Calculated properties

TiAu2 in I4/mmm, biaxially strained by -2.4% in the (100) plane by r2SCAN meta-GGA → magnetization M 0.16 μB per atom
Sr4AuGa in P4/mmm by r2SCAN meta-GGA → bulk resistivity at room temperature 36.7 μΩ-cm
Ti2N in R-3m by DFT (PBEsol) (remark: without LO-TO splitting) → maximum zone-center phonon frequency (no LO-TO splitting) 636 cm-1
NbVF6 in I4/mmm, biaxially strained by +4.5% in the (001) plane by MACE-MPA-0 (machine-learned potential) → Γ-point frequency of the computational cell's topmost phonon branch 520.4 cm-1, strain energy per atom 37.79 meV per atom, average in-plane stress (tensile positive) 6.668 GPa
Rb2VI3F in Immm by HSEsol → largest atomic spin magnetic moment 2.413 Bohr magnetons
K4H4TeS3 in P1 by DFT (PBEsol) → V/N 22.4 Å³/atom
Tb2Mn3CoSi4 in C222 by DFT (PBEsol) → ΔH_f -0.69 eV per atom
SrP3 in C2/m by DFT-LDA → theoretical minimum direct band gap 0.789 eV
CuHg2InSe4 in Cm by HISS → V/N 26.6 Å³/atom
GaAl4Sb5 in I-4 by DFT (PBEsol) (remark: doubtful) → m_e* 0.16 m₀
Ba3Ca4O7 in Immm by MACE-MPA-0 (machine-learned potential) → ΔH_f -2.74 eV per atom
TiPtS3Te in P3m1 by HSE06 hybrid DFT (remark: doubtful: it includes the strain energy of another functional's geometry) → ΔH_f -0.80 eV per atom
AgCuZnSiSe4 in I-4 by DFT (PBEsol) (remark: doubtful: the gap is so narrow that the bands may be inverted) → m_e* 0.06 m₀
BaSnO3 in C2/m by r2SCAN meta-GGA → wavenumber of the lowest-lying optical phonon at the Brillouin zone centre (negative if imaginary) 54.57 cm-1, average high-frequency dielectric constant 3.744, n_∞ (orientational average) 1.935 [measured: BaSnO3 (cubic perovskite, Pm-3m): electronic permittivity 3.39 (single crystal), refractive index 1.92 (single crystal, at 1800 nm)]
Ca2AlSi in Amm2 by optB88-vdW → theoretical VBM–CBM gap 0.00 eV
SrRuO3 in I4/mcm, uniaxial [001] strain of +2%, laterally clamped by HSE06 hybrid DFT → magnetization M 0.40 μB per atom [measured: unstrained SrRuO3 (Pnma): saturation moment per atom 0.32 μB]
HfPtS3Se in Cm by optB88-vdW → ΔH_f -1.04 eV per atom
Ca3PtO4 in I4/mmm by SOGGA11 → ΔH_f -1.71 eV per atom
Mg2PbS3 in P-3m1, +2% biaxial strain in the (0001) plane by DFT (PBEsol) (remark: without LO-TO splitting) → maximum zone-center phonon frequency (no LO-TO splitting) 331 cm-1
BaCa3O4 in Cmmm by TM → ΔH_f -2.85 eV per atom
DyAg3Ga2 in P6/mmm by r2SCAN meta-GGA (remark: doubtful) → ΔH_f -0.22 eV per atom
LaAl2LuO6 in P3m1 by r2SCAN+D3(BJ) → V/N 12.5 Å³/atom
CaYPd4Mg2 in P-6m2 by MACE-MPA-0 (machine-learned potential) → ΔH_f -0.75 eV per atom
Ru3As7P5 in P1 by r2SCAN meta-GGA → longest P–X distance (X = first-shell neighbor) 2.464 angstrom
MgZn2Hg3Se4Te2 in Cm by r2SCAN+D3(BJ) → m_e* 0.08 m₀
Au4Al2Sn3BiSb2 in I-42m by r2SCAN+SOC → ΔH_f -0.03 eV per atom
Fe3Ge in Pm-3m, -1.6% biaxial strain in the (001) plane by HSE06 hybrid DFT → V/N 12.8 Å³/atom [measured: unstrained Fe3Ge (P63/mmc): volume 12.21 Å³/atom (diffraction)]
Y2Ti3MnAl4C2 in Fmmm by r2SCAN+rVV10 (remark: not the ground state) → magnetization M 0.21 μB per atom
CsK3AuCl3 in Pm-3m, biaxially strained by -1.5% in the (111) plane by r2SCAN meta-GGA (remark: without LO-TO splitting) → maximum zone-center phonon frequency (no LO-TO splitting) 166 cm-1
CsMg4PAs2 in P4/mmm, -1% biaxial strain in the (100) plane by MACE-MPA-0 (machine-learned potential) → strain energy per atom 0.823 meV per atom, average in-plane stress (tensile positive) -0.488 GPa
La2ZnTiO6 in R-3 by r2SCAN meta-GGA (remark: without LO-TO splitting) → maximum zone-center phonon frequency (no LO-TO splitting) 721 cm-1
Nb8AsP7 in Cmm2, under 6 GPa pressure by r2SCAN+rVV10 → D(E) averaged from about 0.4 eV below to about 0.4 eV above E_F 0.208 states/eV per atom